First-principles data

Compound, Space group, Case, experimental value, Method, Volume per atom [Å^3/atom]
Ga20La11O48Sb, "F222, no. 22", -, -, HSE06, 12.6
Sn2Te3, "R-3m, no. 166", -, -, rev-vdW-DF2, 31.7
Ca2NO3P, "Pnma, no. 62", -, -, r²SCAN, 12.3
Ag2CdSiSeS3, Cm, -, -, r²SCAN, 23.0
Ga3IrY4, "Pmm2, no. 25", -, -, r²SCAN, 23.2
MgNi4O8, "R-3m, no. 166", -, -, r²SCAN+U, 10.4
BaLa2O2, "I4/mmm, no. 139", -, -, r²SCAN, 34.0
O8VZr4, "C2, no. 5", -, -, r²SCAN+U+rVV10, 13.0
As3Cd4K, "R-3m, no. 166", -, "volume 25.91 Å³/atom (200 K, diffraction)", r²SCAN, 26.4
HfZr2Fe9, R-3m, -, -, r²SCAN, 14.2
BaLa4O15Ti4, "P3c1, no. 158", -, -, r²SCAN, 12.7
P7Ru12Sc2, "P-6, no. 174", -, -, r²SCAN, 13.8
I3NNd2, "C2/m, no. 12", -, -, HSE06+D3, 30.7
CaCrP2O7, P-1, -, volume 11.85 Å³/atom (diffraction), r²SCAN+U, 11.9
CuGdS2, "P21/c, no. 14", -, volume 18.79 Å³/atom (diffraction), r²SCAN+rVV10, 18.7
ThSiS, I4/mmm, no spin, -, r²SCAN, 21.9
Ti3PtC, R-3c, -, -, r²SCAN, 14.2
o-Mo9Se11, -, -, "Mo9Se11 (P63/m): volume 23.29 Å³/atom (293 K, diffraction)", r²SCAN, 22.3
Ba3NPb, "P63/mmc, no. 194", -, -, r²SCAN, 35.3
BaRhSn4, Cmcm, -, -, r²SCAN, 26.0
Ge4Y2Zr3, "Pnma, no. 62", -, -, LDA, 19.9
Ga3Sb3Ti10, "P-62m, no. 189", -, -, r²SCAN, 17.5
MgPd, P4/mmm, -, MgPd (Pm-3m): volume 15.19 Å³/atom (diffraction), revTPSS, 15.6
In2O7V2, "Fd-3m, no. 227", -, -, HSE06, 10.7